compound & space group & case & functional & remark & work function φ [eV] & measured \\
\hline
O₄RuW & Cmmm, no. 65 & (010) slab, slab thickness = 13.7 Å & GGA-PBEsol & - & 5.34 & - \\
diantimony trisulfide & - & Cd(Sb) (5-fold site) in a sheet, 25% Cd doping & SCAN & doubtful & 5.37 & - \\
Ba₂Pt₃Sb₃Sr & R32, no. 155 & (101̄0) slab, slab thickness = 6.8 Å & GGA-PBEsol & - & 3.19 & - \\
tungsten monocarbide & - & (112̄0)-cut slab, roughly 9 Å in thickness, outermost C sites occupied by P & optB88-vdW & - & 5.27 & - \\
Co₃Ni₂Si₁₀ & C2/m, no. 12 & (100) slab, slab thickness = 11.0 Å & r²SCAN & - & 4.99 & - \\
CdCuS₂ & P3m1, no. 156 & (112̄0) slab, slab thickness = 7.6 Å & GGA-PBE & - & 5.68 & - \\
β-moly disilicide & P6₂22, no. 180 & (0001) slab, slab thickness = 8.8 Å & r²SCAN & - & 4.14 & MoSi2 (I4/mmm): work function = 4.5 eV (approximate mid-value of reported values) \\
hcp caesium & - & (0001) slab, slab thickness = 4.4 Å & r2SCAN+D3(BJ) & - & 2.18 & Cs (Im-3m): work function = 1.93 eV (average value) \\
Cd₃Sc & - & (0001)-cut slab, roughly 10 angstroms thick & LDA & - & 4.23 & - \\
Cu₂InLa & - & (110)-cut slab, roughly 7 angstroms thick & revPBE & - & 2.71 & - \\
TiSbSe2Te2 & Pm & sheet, 2 layers & GGA-PBE & - & 5.11 & - \\
HfSTe & P6₃mc, no. 186 & 2D slab, 4-layer slab & GGA-PBE & doubtful & 5.16 & - \\
Bi₂GeSe₄ & R3m, no. 160 & 2D slab, 2-layer slab & HSE & doubtful & 6.20 & - \\
fcc calcium metal & - & (110) slab, slab thickness = 11.7 Å & GGA-PBE & - & 2.82 & Ca (Fm-3m): work function = 2.87 eV \\
C₂NbSc & R3̄m, no. 166 & (112̄0) slab, slab thickness = 6.4 Å & GGA-PBE & - & 3.35 & - \\
CoNi & P6̄m2, no. 187 & (112̄0) slab, slab thickness = 7.3 Å & r²SCAN & - & 4.34 & - \\